First-principles data

pyrochlore Nb2Ca2O7
functional: r2SCAN+rVV10
formation energy from the elements: -3.22 eV/atom
observed: Nb2Ca2O7 (P21): formation enthalpy = -3346 kJ/mol (298.15 K)

Sn4InTe5 (space group R-3m, no. 166)
functional: r2SCAN+rVV10
formation energy from the elements: -0.30 eV/atom

pyrochlore Ti2Y2O7
functional: r2SCAN+rVV10
formation energy from the elements: -3.71 eV/atom
observed: formation enthalpy = -3870 kJ/mol (powder, 298.15 K, oxide melt solution calorimetry)

AlPdTh (space group P-62m, no. 189)
functional: r2SCAN meta-GGA
formation energy from the elements: -0.83 eV/atom

Pt4Cu3Si (space group I4/mmm)
functional: r2SCAN meta-GGA
formation energy from the elements: -0.36 eV/atom

Sr2As (space group I4/mmm, no. 139)
functional: r2SCAN+rVV10
formation energy from the elements: -1.06 eV/atom

La4Ra3O9 (space group Cc, no. 9)
functional: r2SCAN meta-GGA
formation energy from the elements: -3.21 eV/atom

AlCu2La2 (space group Immm, no. 71)
functional: r2SCAN meta-GGA
formation energy from the elements: -0.29 eV/atom

WCd24Hg7Te32 (space group P222, no. 16)
functional: r2SCAN+rVV10
formation energy from the elements: -0.36 eV/atom

Zr2TaCo2 (space group I4/mmm)
functional: revTPSS
formation energy from the elements: -0.17 eV/atom

Ga2CuLa (space group Cmcm, no. 63)
functional: r2SCAN meta-GGA
formation energy from the elements: -0.60 eV/atom

CdPd2Sm2 (space group P4/mbm, no. 127)
functional: r2SCAN+rVV10
formation energy from the elements: -0.80 eV/atom

Rh2Ni3La (space group Cmmm, no. 65)
functional: r2SCAN meta-GGA
formation energy from the elements: -0.33 eV/atom

NbMgLiO4 (space group P4_322, no. 95)
functional: r2SCAN meta-GGA
formation energy from the elements: -2.84 eV/atom

Bi3AsTe6 (space group R3m, no. 160)
functional: r2SCAN meta-GGA
formation energy from the elements: -0.18 eV/atom

Co2ScSi2 (space group I4/mmm, no. 139)
functional: r2SCAN meta-GGA
formation energy from the elements: -0.72 eV/atom

Na3La9O3(BO3)8 (space group P-62m)
functional: r2SCAN meta-GGA
formation energy from the elements: -3.22 eV/atom

Co7Mn (space group P-6m2, no. 187)
functional: r2SCAN meta-GGA
formation energy from the elements: 0.07 eV/atom

Tl2LiAs (space group R3m, no. 160)
functional: r2SCAN meta-GGA
formation energy from the elements: -0.28 eV/atom

Zr32BN40 (space group Cm, no. 8), without spin polarization
functional: r2SCAN meta-GGA
formation energy from the elements: -1.80 eV/atom

AgCd2AlTe4 (space group I-42m)
functional: r2SCAN+rVV10
formation energy from the elements: -0.46 eV/atom

double perovskite MnNiTb2O6
functional: r2SCAN+U
formation energy from the elements: -2.89 eV/atom

GeIrSe (space group P2_1, no. 4)
functional: r2SCAN meta-GGA
formation energy from the elements: -0.46 eV/atom

InPt12Mn3 (space group P4/mmm, no. 123)
functional: r2SCAN meta-GGA
formation energy from the elements: -0.49 eV/atom